Calculated properties

formula & space group & case & expt. & theory & calculated bandgap [eV] \\
\hline
Cu2LiKCl4 & I222 & (001) surface, 8.0 Å film & - & DFT (r2SCAN) & 2.9 \\
ZnCdSSe & Pmn21 & (100) surface, 4.0 Å film & Cd0.5Zn0.5S0.5Se0.5 (wurtzite, P63mc): band gap = 2.43 eV (film, 300 K, optical transmission) & HISS & 3.9 \\
NiRu4 & Immm & (001) surface, 19.6 Å film & - & r²SCAN+rVV10 & 0.0 \\
MoTa3 & Fm-3m & (110) surface, 9.2 Å film & - & hybrid DFT (HSE06) & 0.0 \\
Ga3NP2 & Imm2 & (010) surface, 21.9 Å film & - & hybrid DFT (HSE06) & 1.1 \\
BaSrCuGe & R3m & (11-20) surface, 4.3 Å film & - & EV93 & 0.0 \\
Au3Mg4As & R-3m & (10-10) surface, 5.3 Å film & - & hybrid DFT (HSE06) & 0.0 \\
Rh2CrTe4 & C2/m & - & - & HISS & 0.0 \\